DFT results

1. β-cristobalite-type germanium oxide (No. 122): RPBE formation energy -1.40 eV per atom; vs observed: GeO2 (phase not stated): formation enthalpy -1.904 eV/atom (298 K)
2. Mg3Sb2 (P-3m1): PBE+D2 (remark: doubtful: it includes the strain energy of another functional's geometry) formation energy -0.30 eV per atom; vs observed: formation enthalpy -68 kcal/mol
3. TiAg (No. 129): GGA-PBEsol formation energy -0.08 eV per atom; vs observed: formation enthalpy -3.199 kJ/mol, or -0.01658 eV/atom (powder, direct synthesis calorimetry)
4. NaO3Br (R3m): SevenNet-0 (machine-learned potential) formation energy -0.60 eV per atom; vs observed: NaO3Br (P213): formation enthalpy -334.1 kJ/mol, or -0.6925 eV/atom (298.15 K, National Bureau of Standards evaluation of thermochemical measurements)